- LiRuGe in No. 166: r2SCAN meta-GGA volume 16.7 Å³/atom
- Ti3N4 in C2/c: r2SCAN meta-GGA volume 10.6 Å³/atom
- KPtBr3 in P21/c: r2SCAN+rVV10 volume 30.4 Å³/atom
- B19 VPt in No. 51: r2SCAN+rVV10 volume 14.2 Å³/atom; vs experimental value: VPt (P4/mmm): volume 14.08 Å³/atom (diffraction)
- SrBe2N2 in No. 140: r2SCAN+rVV10 volume 11.7 Å³/atom; vs experimental value: volume 11.93 Å³/atom (diffraction)
- CaRhSi in Pnma: r2SCAN meta-GGA volume 17.9 Å³/atom
- Li2Hf4Tc3 in I4/mmm: r2SCAN+rVV10 volume 18.4 Å³/atom
- Ca2ZnGe2O7 in P-421m: r2SCAN meta-GGA volume 13.6 Å³/atom; vs experimental value: volume 13.66 Å³/atom (diffraction)
- La3GaO6 in No. 148: HSE06 hybrid DFT volume 14.7 Å³/atom
- La4Ni2ZnSn in I4/mcm: r2SCAN meta-GGA volume 26.8 Å³/atom
- PbCdBr3 in No. 148: r2SCAN+rVV10 volume 32.6 Å³/atom
- Sc4C2PI in No. 166: r2SCAN+rVV10 volume 17.3 Å³/atom
- KLaPt4 in R-3m: r2SCAN+rVV10 volume 19.6 Å³/atom
- La3Mg3Ni2Zn in No. 189: r2SCAN meta-GGA volume 23.1 Å³/atom
- KNaHg2F6 in No. 26: r2SCAN meta-GGA volume 16.0 Å³/atom
- Ca3AsN in No. 204: GGA-PBEsol volume 20.8 Å³/atom; vs experimental value: Ca3AsN (Pnma): volume 21.54 Å³/atom (diffraction)
- ZnAl8As9 in No. 156: r2SCAN meta-GGA volume 22.8 Å³/atom
- wurtzite MgTe in P63mc: r2SCAN+rVV10 volume 33.4 Å³/atom; vs experimental value: volume 32.42 Å³/atom (diffraction)
- BaSi2O2N2 in No. 36: r2SCAN meta-GGA volume 13.3 Å³/atom; vs experimental value: BaSi2O2N2 (Pbcn): volume 13.27 Å³/atom (diffraction)
- Heusler MgNi2Sn: r2SCAN meta-GGA volume 14.3 Å³/atom; vs experimental value: volume 14.17 Å³/atom (diffraction)
- CeThO4 in No. 123: r2SCAN+rVV10 volume 13.9 Å³/atom
- CoNi4Ga5 in No. 166: r2SCAN meta-GGA volume 11.9 Å³/atom
- ZnS2O6F2 in No. 82: r2SCAN meta-GGA volume 16.3 Å³/atom
- HgSb2O6 in No. 162: r2SCAN meta-GGA volume 13.3 Å³/atom